According to SevenNet-l3i5 (machine-learned potential), NbMo2Se4 (space group C2/m) has a bulk modulus B of 71 GPa. According to PET-OMAD-S (machine-learned potential), Zn$_2$SSe (space group P3m1) has a formation energy per atom of -0.74 eV per atom. At the GGA-PBEsol level, LiMg2Ag (space group Fm-3m) (+0.75% uniaxial strain along [111]) shows an atomic volume of 18.0 Å3/atom. When HfSi (Pnma) is measured, a = 6.889, b = 3.772, c = 5.223 Å (diffraction, on the paper's own axes). When unstrained HfSi (FeB type, Pnma) is measured, the density is 10.27 g/cm³. According to GGA-PBEsol, FeB-type HfSi (-1.2% isotropic strain within the (100) plane) has a lattice parameter along the a axis of 6.912 Å, a b lattice parameter of 3.721 Å, a cell length c of 5.148 Å, a ρ of 10.37 g cm⁻³, a mean nearest-neighbor separation of 2.548 Å and a distance from silicon to the closest atom in its first coordination shell of 2.433 Å. According to GGA-PBEsol, SiO2 (space group P6422) (-1.2% biaxial strain in the (11-20) plane) has an energy relative to the unstrained structure of 2.541 meV atom⁻¹ and a mean in-plane stress (negative in compression) of -2.453 GPa. According to GGA-PBE, HgBa$_2$CdO$_4$ (space group P4/mmm) has a DOS near E$_F$ (about ±0.2 eV) of 0.153 states/eV per atom. According to HSE, a 2D sheet of SnPt$_3$Se$_8$ has a conduction band minimum below the vacuum level of 4.37 eV. According to TPSS, a 2D sheet of W$_2$S$_3$Se (isotropic in-plane strain of +3%) (remark: doubtful) has an ionization potential of 5.28 eV. At the r²SCAN level, AuPb2Sn2 (space group Ccc2) shows an atomic volume of 27.5 Å3/atom. At the LDA level, TiGeSi$_2$O$_8$ (space group Immm) (-1% isotropic strain within the (100) plane) shows a reciprocal of the direction-averaged inverse hole effective mass of 1.399 m₀. In experiments on ZrN (Fm-3m), the volume is 11.99 Å³/atom (diffraction). According to GGA-PBE, B1 ZrN has an atomic volume of 12.2 Å3/atom. In experiments on Cs2Se (phase not stated) at ambient pressure, the density is 4.39 g/cm³ (pycnometric). At the GGA-PBE level, Cs2Se (space group P63/mmc) (at 2 GPa) shows a lattice parameter along the a axis of 5.909 Å, a cell length c of 7.664 Å, a ρ of 4.940 g cm⁻³, a mean nearest-neighbor separation of 3.552 Å, a distance from selenium to the closest atom in its first coordination shell of 3.412 Å and a d$_{max}$ from Se to its first coordination shell of 3.412 Å. According to GGA-PBEsol, VNbCN (space group P-6m2) has a minimum optical phonon frequency ω$_{min}$ at the Γ point (imaginary modes negative) of 241.6 cm⁻¹. According to LDA, SiGe5C2 (space group P3m1) has an atomic volume of 17.7 Å3/atom. According to GGA-PBEsol, BaSr$_2$Ti$_3$O$_9$ (space group P$\bar{3}$m1) (remark: doubtful) has a reciprocal of the direction-averaged inverse hole effective mass of 1.236 m₀. According to HSE06@PBE, InGaS$_2$ (space group R3m) has a calculated energy band gap of 1.65 eV. At the GFN1-xTB (tight binding) level, GeSi13 (space group Cm) (-3% biaxial strain in the (001) plane) (remark: doubtful: the gap is so narrow that the bands may be crossed or inverted) shows a calculated smallest valence-to-conduction band gap at the same k-point of 0.672 eV. At the GFN1-xTB (tight binding) level, WMoS$_3$Se (space group P3m1) ([0001] axis strained uniaxially by -3.6%) shows an energy relative to the unstrained structure of 7.286 meV atom⁻¹ and a longitudinal stress in uniaxial tension (+) or compression (−) of -4.035 GPa. According to PBE+D3(BJ), Zn$_5$Se$_3$Te$_2$ (space group Imm2) ([001] axis strained uniaxially by +2%) has an atomic volume of 25.2 Å3/atom. At the GGA-PBE level, YHfFe4 (space group F-43m) shows a magnetic moment of 1.00 Bohr magnetons per atom. At the GGA-PBEsol level, NiAu2Cu (space group C2/m) (at 3 GPa) shows a lattice parameter along the a axis of 8.560 Å, a b lattice parameter of 2.792 Å, a cell length c of 4.820 Å, a ρ of 15.15 g cm⁻³, a mean nearest-neighbor separation of 2.636 Å and an average distance from the Ni site to its 12 nearest neighbors of 2.714 Å. According to rigid-ion Morse (force field), Mg4Zn3O7 (space group R-3m) (R-3m order with 14% unlike pairs) has an atomic volume of 9.3 Å3/atom. At the GGA-PBE level, Au$_7$Cu$_3$ (space group C2) ((100)-plane biaxial strain: +3%, cell clamped out of plane) shows a mean nearest-neighbor separation of 2.796 Å, a distance from copper to the closest atom in its first coordination shell of 2.758 Å and a d$_{max}$ from Cu to its first coordination shell of 3.052 Å. At the r²SCAN level, CdZn$_2$O$_3$ (space group P3m1) shows a ρ of 6.061 g cm⁻³, a mean nearest-neighbor separation of 2.014 Å, a lattice parameter along the a axis of 3.335 Å, a cell length c of 16.57 Å and an average distance from the Cd site to its 4 nearest neighbors of 2.168 Å.